r2SCAN+rVV10 run on CdZr4C2As (P-6m2) finished: electronic density of states near the Fermi level (within about 0.2 eV) = 0.529 states/eV per atom
GGA-PBEsol run on Zn3Pb2MgTe6 (Pmm2) (remark: without LO-TO splitting) finished: highest Γ-point phonon frequency = 276 cm^-1
PET-OMAD-S (machine-learned potential) run on Ga2AuBa (Cmcm) finished: E_f = -0.54 eV atom⁻¹
HSE run on C40 molybdenum disilicide, uniaxial [0001] strain of -3% finished: V/N = 13.0 Å^3/atom; vs measured: unstrained MoSi2 (I4/mmm): volume = 13.42 Å³/atom (diffraction)